Calculated properties

PbSi₂Ge₂ (Cm); HSE06 hybrid DFT (remark: doubtful); theoretical electronic band gap: 0.23 eV
BaMgSbF (P4/nmm); DSH; theoretical electronic band gap: 2.09 eV
B₃AlN₃As (Amm2), at 1.5 gigapascals; HSE06 hybrid DFT; theoretical electronic band gap: 0.00 eV
RbCsSc₂Se₄ (P6̄m2); rSCAN; theoretical electronic band gap: 1.74 eV
MgScNO (P4/mmm), at 7.5 gigapascals; HSE06 hybrid DFT; theoretical electronic band gap: 1.92 eV
HfGe (Pnma); DFT-LDA; theoretical electronic band gap: 0.00 eV; vs measured: band gap 0 eV (metallic, no gap)
CuAgCoBr₄ (I4̄), uniaxially strained by +3% along [110], zero transverse strain; r2SCAN meta-GGA; theoretical electronic band gap: 1.25 eV
HfCo₃ (Pm3̄m), lattice fixed to that of HfIr₃; SCAN; theoretical electronic band gap: 0.00 eV